Simulation summary

crystal; symmetry; system; functional; remark; result; lab value
BiGa2FeO6; R3; -; r2SCAN+rVV10; not the ground state; "hole mass (harmonic mean over directions) 1.929 m_e; largest spin moment on one atom 4.040 μB"; -
Ti2VS2Se4; P3m1; with the lattice vectors of Nb2VS2Se4; r2SCAN+D3(BJ); -; "density of states within about 0.2 eV of the Fermi level 0.111 states/eV per atom; spin polarisation near the Fermi level 54.21 %; largest spin moment on one atom 1.178 μB"; -
AgAu5Sn4Sb4; P-1; at a pressure of 2 GPa; SOGGA; -; volume 22.9 Å³ per atom; -
Fe2Ni; Immm; -; DFT (r2SCAN); doubtful: it relaxed to a cell whose proportions differ from the given one's by over 8%; "density of states within about 0.2 eV of the Fermi level 0.542 states/eV per atom; mean Fermi velocity 4.544 10⁵ m/s; spin polarisation near the Fermi level -53.31 %; shear modulus (Hill average) 73.53 GPa; Young's modulus (Hill average) 194.9 GPa; largest spin moment on one atom 2.969 μB"; -
ordered WSe1.5Te0.5; P3m1; with the lattice vectors of Ti2Se3Te; rev-vdW-DF2; doubtful: the gap is so narrow that the bands may be crossed or inverted; computed band gap 0.06 eV; -
MnFe8Ni3; Pmmm; -; SevenNet-0 (machine-learned potential); -; volume 11.6 Å³ per atom; -
PtCu2Al3; P4/mmm; -; hybrid DFT (HSE06); doubtful: it includes the strain energy of another functional's geometry; formation energy -0.51 eV per atom; -
Ti3PtO; Pm-3m; -; DFT (PBEsol); -; formation energy -1.58 eV per atom; -
PPbF7; P-1; -; evGW0@PBEsol; -; computed smallest direct gap 9.019 eV; -
Sn2Si4C3Ge3; Pmm2; -1% biaxial strain in the (010) plane; DFT-LDA; -; density of states within about 0.4 eV of the Fermi level 0.068 states/eV per atom; -
Ti4CdAg; Pmmn; -; GAM; -; density of states within about 0.4 eV of the Fermi level 0.861 states/eV per atom; -
LuSF; P4/nmm; -; B3PW91; -; computed band gap 2.78 eV; -
Co2GaGe; Fm-3m; with the lattice vectors of Co2AlGe; DFT-LDA; -; "density of states within about 0.2 eV of the Fermi level 0.569 states/eV per atom; mean Fermi velocity 3.516 10⁵ m/s; spin polarisation near the Fermi level 3.58 %; largest spin moment on one atom 0.545 μB"; -
Cu2ZnSiS2Te2; C2; -; PET-MAD-S 1.6 (machine-learned potential); without LO-TO splitting; highest zone-center phonon frequency 443 cm⁻¹; -
Pb3MgS4; Cmmm; -; LMBJ; -; hole mass (harmonic mean over directions) 0.164 m_e; -
NbWC2; Pmm2; -; DFT (PBEsol); -; density of states within about 0.4 eV of the Fermi level 0.520 states/eV per atom; -
ordered GeSe0.5Te0.5; P21/m; -; r2SCAN+rVV10; -; mean electron effective mass 0.22 electron masses; -
Ag2HgGeSe2Te2; P1; -; vdW-DF-C09; -; computed band gap 0.00 eV; -
TaNbW6; P4/mmm; -; PET-MAD-S 1.6 (machine-learned potential); -; volume 16.4 Å³ per atom; -
Ge2HfSiO8; Pmmm; with the lattice vectors of Ge2TiSiO8; DFT (r2SCAN); -; "hole mass (harmonic mean over directions) 1.669 m_e; shear modulus (Hill average) 122.5 GPa; Young's modulus (Hill average) 326.8 GPa; Poisson's ratio (Hill average) 0.334; longitudinal speed of sound in a polycrystal 8.275 km/s; transverse speed of sound in a polycrystal 4.132 km/s"; -
TiCuSi; P63/mmc; -; HSE12s; -; computed band gap 0.00 eV; -
Ge7C; Pmm2; +3% biaxial strain parallel to (010); hybrid DFT (HSE06); -; density of states within about 0.2 eV of the Fermi level 0.026 states/eV per atom; -
TiNi3; Pmmn; -; DFT (PBEsol); -; formation energy -0.46 eV per atom; TiNi3 (hexagonal, P63/mmc): formation enthalpy -33.5 kcal/mol (298 K)
C6H14N4O4Te2; P-1; -; r2SCAN+D3(BJ); -; formation energy -0.36 eV per atom; -
hexagonal MoTe2; -; -; r2SCAN+rVV10; -; volume 25.7 Å³ per atom; volume 24.96 Å³/atom (diffraction)
Na2InGaSe4; I-4; -; PET-OMAD-S+D3(BJ) (machine-learned potential); "doubtful: it relaxed to a cell whose proportions differ from the given one's by over 8%; without LO-TO splitting"; highest zone-center phonon frequency 263 cm⁻¹; -
PbGe3O8; Immm; -; DFT (PBEsol); -; volume 10.6 Å³ per atom; -
Ba3Au4In2; C2/m; -; DFT (PBEsol); -; density of states within about 0.2 eV of the Fermi level 0.665 states/eV per atom; -
Ti2FeIr2CuGa2; P-4m2; P-4m2 ordering, 100% unlike pairs; DFT (r2SCAN); -; computed band gap 0.00 eV; -
ordered In0.4Ga0.6P0.8Sb0.2; Cm; -1.2% [010] uniaxial strain; DFT (r2SCAN); -; "hole mass (harmonic mean over directions) 0.168 m_e; energy relative to the unstrained cell 1.236 meV/atom; uniaxial stress, positive in tension -1.338 GPa"; -
Sn2GeSe6; -; sheet, under an in-plane biaxial strain of +1%; DFT (r2SCAN); -; ionization potential 6.27 eV; -
M'-type YTaO4; -; -; SevenNet-l3i5 (machine-learned potential); -; formation energy -3.25 eV per atom; formation enthalpy -2067 kJ/mol (M' monoclinic, powder, 298 K, oxide melt solution calorimetry with literature oxide enthalpies)